First-principles data

Compound & Space group & System & observed & Theory & Result \\
\hline
BaNd2S4 & Pnma & (001) surface & - & r2SCAN meta-GGA & surface energy γ 0.58 J/m2 \\
SrLu$_{2}$O$_{4}$(110) surface & Cmcm, No. 63 & - & - & r2SCAN meta-GGA & surface energy γ 1.27 J/m2 \\
Sc$_{3}$ZrO & P4/mmm, No. 123 & - & - & r2SCAN meta-GGA & largest atom-resolved magnetic moment 1.02 Bohr magnetons; saturation magnetization 0.00 T; modulus of the electron spin polarization P(E$_{F}$) 0.00 %; E(lowest non-FM order) − E(FM) -35 meV per magnetic atom \\
Sr$_{3}$Zn$_{4}$Ge$_{4}$(011) surface & Immm, No. 71 & - & - & r²SCAN+rVV10 & work function φ 2.51 eV \\
ordered RhIn$_{0.5}$Al$_{0.5}$ & P4/mmm, No. 123 & - & - & r2SCAN meta-GGA & V/N 14.8 Å^3/atom \\
Cu2HfIn & Fm-3m & - & - & r2SCAN meta-GGA & V/N 16.0 Å^3/atom \\
Sr$_{16}$TiGe$_{15}$O$_{48}$ & Fm$\bar{3}$m, No. 225 & treated as non-magnetic & - & r²SCANh & ΔH$_{f}$ -2.52 eV/atom \\
Co7NiSi16 & Fm-3m & interstitial O & - & r2SCAN meta-GGA & binding energy of a single interstitial O atom 1.06 eV; volume change on inserting one O atom 10.7 Å^3; net spin moment change of the simulation cell after inserting one oxygen atom 0.00 Bohr magnetons \\
As$_{3}$Te$_{4}$(0001) surface & R$\bar{3}$m, No. 166 & - & - & DFT-LDA & work function φ 4.51 eV \\
Zr$_{4}$Ti$_{3}$(12$\bar{3}$0) surface & P6$_{3}$/m, No. 176 & - & - & r2SCAN meta-GGA & work function φ 3.72 eV \\
ScGa2 & Imma & - & volume = 18.06 Å³/atom (diffraction) & r2SCAN meta-GGA & V/N 17.7 Å^3/atom \\
Sr$_{7}$Cu$_{16}$CoO$_{24}$ & P1, No. 1 & - & - & r²SCAN+U & ΔH$_{f}$ -1.48 eV/atom \\
LiSrAgSiS$_{4}$(001) surface & I$\bar{4}$, No. 82 & - & - & r2SCAN meta-GGA & surface energy γ 0.50 J/m2 \\
Ni & Fm-3m & - & density = 8.9 g/cm³ (fcc, 298 K), cohesive energy = 4.46 eV per atom (heat of atomization) & r2SCAN meta-GGA & D$_{calc}$ 9.26 g/cm³; formation energy with respect to competing phases 0 meV per atom; cohesive energy 4.65 eV/atom; density of states at the Fermi level 1.18 per eV per atom \\
La$_{3}$Au$_{4}$In$_{7}$ & C2/m, No. 12 & - & - & r2SCAN meta-GGA & D$_{calc}$ 9.78 g/cm³; formation energy with respect to competing phases -4 meV per atom; cohesive energy 3.71 eV/atom; density of states at the Fermi level 0.37 per eV per atom \\
B2 FeCo & Pm-3m & - & - & r2SCAN meta-GGA & weighted surface energy γ̄ (Wulff shape) 2.782 J/m2; flatness of the Wulff construction 1; elongation ratio of the Wulff shape 1; sphericity of the Wulff shape 0.96; energy of formation of a 5 nm nanocrystal 0.028 eV/atom \\
wurtzite CdSe & P63mc & - & band gap = 1.8 eV (295 K), band gap = 1.73 eV (wurtzite, at Γ), density = 5.66 g/cm³ (cadmoselite, wurtzite type, X-ray density) & HSE06 hybrid DFT & theoretical minimum direct band gap 1.53 eV; theoretical band gap including spin-orbit coupling 1.40 eV; D$_{calc}$ 5.48 g/cm³; formation energy with respect to competing phases -432 meV per atom \\
In$_{6}$TeO$_{12}$ & R$\bar{3}$, No. 148 & - & - & r2SCAN meta-GGA & electronic contribution to the dielectric constant from r2SCAN 4.32 \\
Sc5Re2C7 & Cmmm & - & - & r2SCAN meta-GGA & G-modulus 118 GPa; Young's modulus 293 GPa \\
Ag$_{7}$Mg(P$_{2}$O$_{7}$)$_{4}$ & C2, No. 5 & - & - & r2SCAN meta-GGA & G-modulus 33 GPa; Young's modulus 88 GPa \\
Ge8Te7Se & R3m & neutral Ge vacancy & - & r²SCAN+rVV10 & vacancy-induced Δμ$_{tot}$ 0.00 Bohr magnetons \\
Hg$_{2}$SiO$_{4}$ & Fddd, No. 70 & - & Hg2SiO4 (phase not stated): refractive index = 1.95 (at 589 nm, greatest principal value) & r²SCAN, of the electrons alone, at long wavelengths & birefringence magnitude 0.249; optical refractive index 2.023 \\
PdSeO$_{4}$ & C2/c, No. 15 & - & - & optB86b-vdW & net magnetic moment μ 0.00 μ_B/atom \\
polar orthorhombic ZrO$_{2}$ & - & As$_\text{O}$ & - & r²SCAN, against HSE06's band edges & photon energy ħω_max at the maximum of the defect emission band 2.42 eV; classical capture barrier height in the configuration coordinate diagram 1.81 eV \\